Computed values

GGA-PBE run on trigonal ZnHf(BO3)2 [P-31c] finished: volume = 10 Å³ per atom
r²SCAN+rVV10 run on triclinic LaI2Br [P-1], spin-restricted finished: volume = 37 Å³ per atom
r²SCAN run on rhombohedral intermetallic LaPt5Bi [R-3m], spin-restricted finished: volume = 19 Å³ per atom
HSE06+D3 run on CsWF6 [R-3] finished: volume = 18 Å³ per atom
HSE run on tetragonal Li2ZnGeS4 [I-4] finished: volume = 20 Å³ per atom [measured: Li2ZnGeS4 (Pc): volume 19.84 Å³/atom (296 K, diffraction)]
r²SCAN+rVV10 run on tetragonal KAg2AsSe4 [I-42m] finished: volume = 26 Å³ per atom
r²SCAN run on trigonal nickel iron sulfide Ni8Fe3S12 [P-31m] finished: volume = 15 Å³ per atom
r²SCAN run on V3Mn4Sb [Im-3m] finished: volume = 15 Å³ per atom
r²SCAN run on rhombohedral Re4As6S3 [R3m] finished: volume = 19 Å³ per atom
GGA-PBEsol run on D019 Co3Pt finished: volume = 12 Å³ per atom
r²SCAN run on tetragonal calcium titanium nitride CaTiN2 [P4/nmm] finished: volume = 13 Å³ per atom [measured: CaTiN2 (Pmmn): volume 13.41 Å³/atom (293 K, diffraction)]
HSE06+D3 run on tetragonal Sr3PbI4F4 [P4mm] finished: volume = 25 Å³ per atom
r²SCAN+U run on monoclinic FeThI4Cl2 [C2/m] finished: volume = 43 Å³ per atom
r²SCAN+U run on trigonal cesium silver chromium chloride Cs2AgCrCl6 [P-3m1] finished: volume = 29 Å³ per atom
GGA-PBE run on tetragonal intermetallic Sc2MnCo [I4/mmm] finished: volume = 16 Å³ per atom
r²SCAN+rVV10 run on tetragonal copper zinc tin selenide Cu2ZnSnSe4 [I-42m] finished: volume = 23 Å³ per atom [measured: volume 22.93 Å³/atom (diffraction)]
GGA-PBE run on CeHSe [P63/mmc] finished: volume = 19 Å³ per atom
r²SCAN run on ScVO4 [P3112] finished: volume = 15 Å³ per atom [measured: ScVO4 (I41/amd): volume 11.72 Å³/atom (diffraction)]
r²SCAN+rVV10 run on FrAgAt2 [I4/mcm] finished: volume = 43 Å³ per atom
HSEsol run on orthorhombic rubidium thallium chloride RbTlCl2 [Pmma] finished: volume = 31 Å³ per atom
GGA-PBE run on BaPt2Si2 [P4/nmm] finished: volume = 20 Å³ per atom
GGA-PBE run on rhombohedral lithium lead fluoride LiPbF3 [R3c] finished: volume = 13 Å³ per atom
r²SCAN+rVV10 run on rhombohedral K2Ti(BO3)2 [R-3m] finished: volume = 12 Å³ per atom
r²SCAN run on rhombohedral barium strontium tungsten oxide BaSr2WO6 [R3] finished: volume = 15 Å³ per atom
r²SCAN run on Yb2Pt3 [R-3m] finished: volume = 20 Å³ per atom
GGA-PBE run on tetragonal potassium iridium oxide KIr4O8 [I4/m] finished: volume = 12 Å³ per atom [measured: volume 12.23 Å³/atom (110 K, diffraction)]
r²SCAN+U run on orthorhombic cobalt protactinium oxide CoPa2O6 [Pbcn] finished: volume = 12 Å³ per atom
r²SCAN run on tetragonal EuAlO2F [P4/mmm] finished: volume = 11 Å³ per atom
r²SCAN run on RuOF3 [Immm] finished: volume = 14 Å³ per atom
r²SCAN run on cubic intermetallic Zr2PtCu [Fm-3m] finished: volume = 18 Å³ per atom
r²SCAN+rVV10 run on monoclinic potassium titanium oxide K2Ti3O7 [P2_1/m] finished: volume = 13 Å³ per atom
HSEsol run on trigonal cesium aluminum hydride Cs2AlH3 [P-3m1] finished: volume = 26 Å³ per atom